Calculated properties

HSE06 run on Tl2InTiCl6 (thallium indium titanium chloride) in R-3, Br on the Cl site, 1 in 18 (remark: doubtful) finished: calculated widest gap near the Fermi level = 2.595 eV
r2SCAN run on Hf-Co-Pt compound Hf12CoPt3 in Fm-3 finished: density of states within about 0.4 eV of the Fermi level = 1.059 states/eV per atom, energy of mixing from Hf3Pt and Hf3Co in the Pm-3n structure = 1.492 meV/atom
HSE06 run on CrTaC2 in P4/mmm finished: magnetic moment = 0.66 μB per atom
PBEsol run on Zr2CoNiSb2 (zirconium cobalt nickel antimonide) in I-42d, (110) slab, 6.4 Å film finished: work function = 4.08 eV
r2SCAN run on Ga4AlN2P3 in R3m, Ge substituting for Ga (site 3 of 4), 1 in 12 finished: lattice constant a = 3.621 Å, lattice constant c = 44.07 Å, mean distance from the doped site to its 4 nearest neighbours = 2.165 Å, change in volume per atom = 0.906 %
r2SCAN run on M-yttrium niobate, Gd on the Nb site, 1 in 4 finished: net spin moment of the cell = 5.001 μB, largest spin moment on one atom = 6.707 μB
r2SCAN run on Sn4GeSi3 in R3m, neutral Si vacancy (next to 4 Si), 32-atom cell (remark: doubtful: the average over energy may be far from the value at the Fermi level itself, and can even change the other way) finished: density of states within about 0.4 eV of the Fermi level = 0.204 states/eV per atom
LDA run on Ta5W6Mo in Immm, (001) surface, 13.5 Å film finished: work function = 4.56 eV
r2SCAN run on Zr5Ge3 (zirconium germanide) in P63/mcm, Sn on the Ge site, 1 in 12 finished: lattice constant a = 8.113 Å, lattice constant c = 5.637 Å, mean distance from the doped site to its 11 nearest neighbours = 3.021 Å, change in volume per atom = 1.273 %
LDA run on AlB2-type scandium diboride, C on the B site, 1 in 16 (remark: doubtful: it includes the strain energy of another functional's geometry) finished: substitution energy = 0.36 eV
r2SCAN run on V-Cr compound V3Cr5 in Im-3m, neutral Cr-site vacancy (next to 8 Cr), 32-atom cell finished: density of states within about 0.4 eV of the Fermi level = 0.914 states/eV per atom
r2SCAN run on Zr2TiAl3 in P63/mmc, neutral Al-on-Zr antisite, 36-atom cell finished: mean outward shift of the defect site's first shell of neighbours = 0.021 Å, largest shift of a host atom = 0.104 Å
HSE06 run on wurtzite-stannite Ag2HgSnSe4, Sb on the Ag site, 1 in 8 finished: calculated widest gap near the Fermi level = 0.804 eV, calculated gap between filled and empty levels = 0.804 eV
PBEsol run on Nb-Rh-Co compound Nb2RhCo2 in P4/mbm finished: calculated band gap = 0.00 eV
SCAN+rVV10 run on Sc4SbS3 in P63/mmc, neutral Sc-on-Sb antisite, 48-atom cell, from the pure elements (remark: doubtful: it includes the strain energy of another functional's geometry) finished: formation energy = 3.09 eV
r2SCAN+D4 run on In7GaSb8 (indium gallium antimonide) in Pmm2, neutral interstitial H, 32-atom cell, from the pure elements (remark: doubtful) finished: formation energy = 1.19 eV
HSE06 run on In4SiGeO2 in C2 (remark: doubtful: the average over energy may be far from the value at the Fermi level itself, and can even change the other way) finished: density of states within about 0.4 eV of the Fermi level = 0.097 states/eV per atom
HSE06 run on wurtzite indium(III) arsenide in P63mc, Ta on the In site, 12.5% Ta (remark: doubtful: the moment doesn't fit the electron count, so bands are partly filled on this k-mesh) finished: calculated widest gap near the Fermi level = 0.288 eV, calculated gap between filled and empty levels = 0.000 eV, net spin moment of the cell = 1.746 μB, largest spin moment on one atom = 1.078 μB; vs measured: InAs (wurtzite, P63mc): band gap 0.48 eV (nanostructure, 10 K, polarized photocurrent spectroscopy)
r2SCAN run on HfNbTi2C4 in Cm, (010) surface, 6.3 Å film finished: surface energy = 3.58 J/m²
HSE06 run on Ba2BiTaO6 in R-3, Cr substituting for Ta, 1 in 4 finished: calculated gap between filled and empty levels = 0.222 eV, net spin moment of the cell = 1 μB, largest spin moment on one atom = 1.106 μB
LDA run on RbTlIn2I4 (rubidium thallium indium iodide) in P2/m, Cd on the Tl site, 1 in 4 (remark: doubtful: it includes the strain energy of another functional's geometry) finished: substitution energy = 1.53 eV
PBEsol run on RuBiSb (ruthenium bismuth antimonide) in P21/c, (010) slab, 10.2 Å film (remark: doubtful) finished: work function = 4.45 eV
r2SCAN run on K3AgAu2As2 (potassium silver gold arsenide) in C2/m finished: formation energy = -0.55 eV per atom
LDA run on IrPt3Sb8 in R-3, (0001) surface, 11.2 Å film (remark: doubtful) finished: density of states within about 0.2 eV of the Fermi level = 0.486 states/eV per atom
MACE-MPA-0 (machine-learned potential) run on Ag3PSe4 in Pmn21, Au on the P site, 1 in 4 finished: substitution energy = 1.55 eV
PET-OMat-S (machine-learned potential) run on Ga3AlN4 (gallium aluminum nitride) in Cm, (010) slab, 6.3 Å film finished: surface energy = 1.79 J/m²
PBEsol run on Sb3Te2 in R-3m finished: density of states within about 0.4 eV of the Fermi level = 0.502 states/eV per atom
r2SCAN run on Co-Ni compound CoNi2 in Immm, (001) slab, 3.7 Å film finished: density of states within about 0.2 eV of the Fermi level = 1.019 states/eV per atom, spin polarisation near the Fermi level = -73.82 %, largest spin moment on one atom = 1.966 μB
MACE-MPA-0 (machine-learned potential) run on ZnSiP2 (zinc silicon phosphide) in C2 finished: elastic constant C44 = 54.59 GPa, Poisson's ratio (Hill average) = 0.304, longitudinal speed of sound in a polycrystal = 6.540 km/s, transverse speed of sound in a polycrystal = 3.472 km/s, elastic Debye temperature = 428.5 K; vs measured: ZnSiP2 (chalcopyrite, I-42d): Debye temperature 445 K (calorimetric, 0 K value, low-temperature specific heat)
PBEsol run on YPd3Au4 in Immm, (100) surface, 9.9 Å film finished: density of states within about 0.2 eV of the Fermi level = 0.380 states/eV per atom
HSE06 run on In4GaAs3Sb2 in Cm, neutral As-site vacancy (site 3 of 3), 30-atom cell, from the pure elements (remark: doubtful: it includes the strain energy of another functional's geometry) finished: formation energy = 2.82 eV
HSE06+D3(BJ) run on In2GaSe2S in P3m1, neutral In-site vacancy (next to 1 Ga and 3 S), 36-atom cell, from the pure elements (remark: doubtful: it includes the strain energy of another functional's geometry) finished: formation energy = 3.98 eV